Calculated properties

PET-OMat-S (machine-learned potential) gives Nb3Al5 (space group P4/mmm) (remark: without LO-TO splitting) a top zone-centre optical mode of 316 cm^-1.

PBE predicts that the cesium platinum carbide Cs2PtC2 (space group P-3m1) (remark: without LO-TO splitting) has a top zone-centre optical mode of 1785 cm^-1. Measurements on it find a highest zone-centre phonon of 1835 cm⁻¹ (powder, Raman).

PBEsol gives TiTaRu2 (space group P4/mmm) (remark: without LO-TO splitting) a top zone-centre optical mode of 275 cm^-1.

PBEsol gives Al3AsSb2 (space group I-4m2) (remark: without LO-TO splitting) a top zone-centre optical mode of 350 cm^-1.